Computed values

CeFN (F-43m, cubic)
functional: r2SCAN
mass per unit volume: 6.77 g cm⁻³
signed distance to the hull of all other phases (positive above): 140 meV atom⁻¹
E_coh per atom: 5.92 eV/atom

GeHKSi (P3m1, trigonal)
functional: G0W0 with spin-orbit coupling
computed energy gap: 2.47 eV

H4MoV3 (C2/m, monoclinic)
functional: r2SCAN
mass per unit volume: 6.40 g cm⁻³
signed distance to the hull of all other phases (positive above): 110 meV atom⁻¹
E_coh per atom: 3.76 eV/atom
total density of states (TDOS) at E_F: 0.45 per eV per atom

Cu2HgSnTe4 (I-42m)
functional: HSE06
computed smallest direct gap: 0.42 eV
mass per unit volume: 6.53 g cm⁻³
signed distance to the hull of all other phases (positive above): -15 meV atom⁻¹
experiment: density = 6.66 g/cm³ (tetragonal, directly measured density)

Rb4(N3)3I (Im-3)
functional: r2SCAN+rVV10
highest zone-centre vibrational wavenumber excluding the longitudinal-optical (LO) shift: 2104 cm-1
wavenumber of the most intense Raman band in the 120–400 cm⁻¹ region: 121 cm-1
differential Raman cross-section per unit volume of the most intense peak between 120 and 400 cm⁻¹: 945.0 10⁻⁹ per cm and steradian
total Raman dS/dΩ (non-LO modes, 120–400 cm⁻¹): 974.8 10⁻⁹ per cm and steradian
Raman area ratio A_peak/A_total (strongest peak within 120–400 cm⁻¹ over full spectrum): 90 %

Zr2N2IBr (Pmm2)
functional: r2SCAN+D4
volume: 23.2 Å^3/atom

LaO3Sc (Imma, orthorhombic)
functional: HSE06
computed energy gap: 5.57 eV
experiment: LaO3Sc (Pnma): band gap = 6.0 eV (onset of optical conductivity)

Cu2F2O (Ibam, orthorhombic)
functional: r2SCAN
formation enthalpy: -1.40 eV/atom

Rb2PtP2 (Cmcm)
functional: r2SCAN
mass per unit volume: 4.90 g cm⁻³
signed distance to the hull of all other phases (positive above): -9 meV atom⁻¹
E_coh per atom: 3.44 eV/atom

BrLaO2Pb (Cmcm, orthorhombic)
functional: HSE06
formation enthalpy: -2.31 eV/atom

HgBO2 (C2)
functional: r2SCAN+rVV10
formation enthalpy: -1.69 eV/atom

CaN2Ta (Fd-3m, cubic), wavelength: 555, thickness: 200
functional: PBEsol
a* (redness/greenness): 19
CIE b*: -11
CIELAB chroma C*_ab: 22
flat-surface solar absorptance: 50 %
visible light transmittance of a film 200 nm thick: 3 %
width of the photon-energy interval showing hyperbolic behaviour: 0.00 eV

AgAl4 (P63/mmc, hexagonal), wavelength: 633, thickness: 10
functional: r2SCAN+rVV10
CIELAB chroma C*_ab: 2
flat-surface solar absorptance: 14 %
light transmittance τ_v for a 10-nm-thick layer: 8 %
width of the photon-energy interval showing hyperbolic behaviour: 0.00 eV

AsBeNa (P63/mmc, hexagonal)
functional: r2SCAN+rVV10
mass per unit volume: 3.21 g cm⁻³
signed distance to the hull of all other phases (positive above): -128 meV atom⁻¹
E_coh per atom: 3.22 eV/atom
experiment: density = 3.16 g/cm³ (Ni2In type, directly measured density)

CuGa3Y2 (P3m1, trigonal)
functional: r2SCAN
net magnetic moment μ: 0.00 Bohr magnetons per atom

Se4Tl3V (I-43m, cubic)
functional: evGW0
computed energy gap: 2.68 eV